Calculated properties

BaCu$_{2}$Al [R$\bar{3}$m, No. 166], uniaxial [0001] strain of +1.5% | PET-MAD-S 1.6 (machine-learned potential) (remark: without LO-TO splitting) | highest Γ-point phonon frequency: 306 1/cm
Cd$_{3}$Ga$_{3}$Te$_{2}$SeI$_{3}$ [P31m, No. 157] | HSE06+D3 (remark: without LO-TO splitting) | highest Γ-point phonon frequency: 255 1/cm
Li$_{2}$Mg$_{2}$TlGaO$_{6}$ [C2, No. 5] | PBEsol (remark: without LO-TO splitting) | highest Γ-point phonon frequency: 575 1/cm
Hf$_{2}$FeCoAl$_{8}$ [I4/mmm, No. 139] | PET-OMat-S (machine-learned potential) (remark: without LO-TO splitting) | highest Γ-point phonon frequency: 412 1/cm
cinnabar-type HgSe, +3% (11$\bar{2}$0) biaxial strain | MACE-MPA-0+D3(BJ) (machine-learned potential) (remark: without LO-TO splitting) | highest Γ-point phonon frequency: 206 1/cm; vs experimental value: unstrained HgSe (F-43m): highest zone-centre phonon 132 cm⁻¹ (far-infrared reflectivity)
RbCdCl$_{3}$ [P6$_{3}$/mmc, No. 194], -1.5% (10$\bar{1}$0) biaxial strain | r2SCAN (remark: without LO-TO splitting) | highest Γ-point phonon frequency: 265 1/cm
ZrV$_{2}$O$_{4}$ [Imma, No. 74], same cell size and shape as TiV$_{2}$O$_{4}$ | MACE-MPA-0 (machine-learned potential) (remark: doubtful; without LO-TO splitting) | highest Γ-point phonon frequency: 759 1/cm
YFClI [R3m, No. 160] | HSE06+D3(BJ) (remark: without LO-TO splitting) | highest Γ-point phonon frequency: 349 1/cm
Ti2Ag [I4/mmm], +2% uniaxial strain along [100], other dimensions held | MACE-MPA-0 (machine-learned potential) (remark: without LO-TO splitting) | highest Γ-point phonon frequency: 276 1/cm
ordered TaGe$_{0.5}$Si$_{1.5}$ [P4mm, No. 99] | HSE06 (remark: without LO-TO splitting) | highest Γ-point phonon frequency: 353 1/cm
Cs2NaAlCl6 [Fm-3m] | PBEsol (remark: without LO-TO splitting) | highest Γ-point phonon frequency: 340 1/cm
ZrTiPt$_{2}$Si$_{2}$ [P$\bar{4}$m2, No. 115], -1.6% (100) biaxial strain | PBEsol (remark: without LO-TO splitting) | highest Γ-point phonon frequency: 369 1/cm